DFT results

formula, symmetry, system, theory, E_vac − E_VBM [eV], observed
ordered Sn₀.₅Ge₀.₅O₂, I4₁md, "(110) surface, 7.0-Å-thick slab", GGA-PBE, 8.03, -
zinc-blende GaSb, F-43m, "(110) surface, 8.6 Å film", SCAN, 4.63, ionisation energy = 4.91 eV ((110) face)
InBP2, R3m, "(11-20) surface, 7.4 Å film", GGA-PBE, 4.99, -
Cd₂PCl, P3m1, "(112̄0) surface, 8.6-Å-thick slab", HSE03, 5.60, -
alpha-SnO, P4/nmm, "sheet, 1 layer", PBE+D3, 5.37, "SnO (P4/nmm): ionisation energy = 4.65 eV (film, p-type, measured in air, photoelectron spectroscopy in air)"
Sr₂CN₂Cl₂, C2/m, "(100) surface, 4.8-Å-thick slab", GGA-PBEsol, 5.24, -
cotunnite-type SrH₂, Pnma, "(001) surface, 14.4-Å-thick slab", RPBE, 4.29, -
AgAsO₂, C2, "(001) surface, 12.6-Å-thick slab", GGA-PBEsol, 5.18, -
InAs, -, "(110)-oriented film, approximately 11 Å thick", SCAN, 5.04, -
1T-HfS₂, P3̄m1, "2D form, 5-layer slab", PBE0@PBE, 7.12, -
ordered In₀.₅Al₀.₅Sb, R3m, "(112̄0) surface, 6.8-Å-thick slab", GGA-PBE, 4.77, -
ordered Ga₀.₅Al₀.₅Sb, R3m, "(112̄0) surface, 4.4-Å-thick slab", GGA-PBE, 4.97, -